First-principles data

* zinc telluride, ε_biax = -1% in the (110) plane: GW (G0W0@PBE) calculated direct band gap 1.979 eV; vs lab value: unstrained ZnTe (F-43m): band gap 2.39 eV (2 K)
* ordered ZnS0.5Se0.5 in #160, +1.5% axial strain in the [1-100] direction: PET-OMAD-S+D3(BJ) (machine-learned potential) E_strain 1.271 meV atom⁻¹, σ_uniaxial (tensile > 0) 1.331 GPa
* potassium chloride: RPBE (remark: without LO-TO splitting) top zone-centre optical mode 105 cm-1; vs lab value: highest zone-centre phonon 145.4 cm⁻¹
* Cu3Ni in #221: EAM (force field) incompressibility 133 GPa
* TaNb2Se6 in C2/m, -3% biaxial strain in the (001) plane: PBE+D3(BJ) mean atomic volume 20.0 Å^3/atom
* TiMoN in #74, +0.5% axial strain in the [010] direction: PW91 density of states N(E) averaged over approximately EF ± 0.2 eV 0.611 states/eV per atom
* Zn6S5Te in #156: Stillinger-Weber (force field) incompressibility 105 GPa
* ordered KGeCl1.5Br1.5 in #115: rSCAN calculated bandgap 0.51 eV
* Mn3Fe9Co4 in #47, -0.75% axial strain in the [001] direction: DFT-PBEsol density of states N(E) averaged over approximately EF ± 0.4 eV 0.981 states/eV per atom, spin polarisation near the Fermi level 19.79 %, maximum local spin moment 2.486 μ_B
* Pb2CaI6 in #156, ε_biax = +0.75% in the (0001) plane: PBE+D3(BJ) cell length a 4.542 angstrom, cell length c 20.83 angstrom, calculated density 5.426 g/cm³, average nearest-neighbour interatomic distance 3.205 angstrom, shortest I nearest-neighbour distance 3.141 angstrom, longest I–neighbour distance in the first coordination sphere 3.236 angstrom
* Fe3Pd2BiAs in #227: DFT-PBE ΔEf 0.14 eV/atom
* Pb2MgMoO6 in #87, ε_biax = -2% in the (001) plane: DFT-PBE lattice strain perpendicular to the (001) planes 2.248 %
* tin(IV) selenide in #227, lattice parameters set to SnS2 values: DFT (r2SCAN) (remark: doubtful) density of states N(E) averaged over approximately EF ± 0.4 eV 0.128 states/eV per atom
* CdZn2Te3 in #156: Stillinger-Weber (force field) G_VRH 20.58 GPa, Hill Young's modulus EH 54.26 GPa, elastic constant C11 84.87 GPa, elastic constant C12 37.83 GPa, elastic constant C13 32.15 GPa, elastic constant C33 75.58 GPa
* CrFePtNi in #99: LAK net magnetization 1.63 μB per atom
* PbSnS2 in #123, lattice parameters set to PbSnSe2 values: DFT (LDA) incompressibility 41 GPa
* ScOBiS2 in P4/nmm: PBE+D3(BJ)-ATM harmonic average of the effective mass of holes over crystal directions 0.198 mₑ
* ZnFe2Se4 in Fd-3m: DFT-PBE (remark: not the ground state) mean atomic volume 19.2 Å^3/atom
* PdNiSi4 in #166: PET-OMat-S (machine-learned potential) (remark: without LO-TO splitting) top zone-centre optical mode 336 cm-1
* ordered CdS0.5Te0.5 in #156, ε_biax = -0.75% in the (0001) plane: hybrid DFT (HSE06) calculated bandgap 0.65 eV
* CsCl-type CsI in Pm-3m, at 4.5 GPa: GW (G0W0@LDA) calculated bandgap 5.59 eV; vs lab value: CsI (Pm-3m) at ambient pressure: optical gap 5.88 eV (9 K, three-photon spectroscopy)
* Ti4PtZn in #12: DFT (LDA) mean atomic volume 15.0 Å^3/atom
* cubic rhenium trioxide in #221, external pressure of 10 GPa: DFT-PBEsol direction-averaged Drude plasma frequency 5.901 eV, mean ρ0 × λ over crystal directions 12.86 10⁻¹⁶ Ω m²; vs lab value: ReO3 (Pm-3m): plasma energy 5.5 eV (by Drude analysis of optical data, on a bulk sample)
* RuMoCN in P-6m2: MACE-MPA-0 (machine-learned potential) G_VRH 86.31 GPa, Hill Young's modulus EH 235.4 GPa, elastic constant C11 411.1 GPa, elastic constant C12 199.1 GPa, elastic constant C13 201.6 GPa, elastic constant C33 601.6 GPa
* CoNiPAs in #25, external pressure of 16 GPa: DFT (LDA) calculated bandgap 0.00 eV
* ordered GaP0.5As0.5 in #156: PET-MAD-S 1.6 (machine-learned potential) incompressibility 71 GPa
* Fe3Ni3Si2 in Pmmm, +2% biaxial strain in the (100) plane: DFT-PBEsol density of states N(E) averaged over approximately EF ± 0.2 eV 0.653 states/eV per atom, spin polarisation near the Fermi level -49.33 %, maximum local spin moment 2.268 μ_B
* ordered Sc0.25In0.25Ga0.5N in #6, +1.5% axial strain in the [100] direction: hybrid DFT (HSE06) calculated bandgap 2.48 eV
* Fe2MnNi in #10: SevenNet-l3i5 (machine-learned potential) mean atomic volume 11.2 Å^3/atom
* BaSr2Ti3O9 in #164: hybrid DFT (HSE06) calculated direct band gap 3.515 eV
* wurtzite aluminum arsenide in #186: DFT-PBE G_VRH 39.28 GPa, Hill Young's modulus EH 98.51 GPa, elastic constant C11 124.4 GPa, elastic constant C12 44.19 GPa, elastic constant C13 30.41 GPa; vs lab value: AlAs (F-43m): shear modulus 44 GPa, Young's modulus 116 GPa
* Fe3C2 in #139, ε_biax = +0.5% in the (001) plane: DFT-PBE lattice strain perpendicular to the (001) planes -0.277 %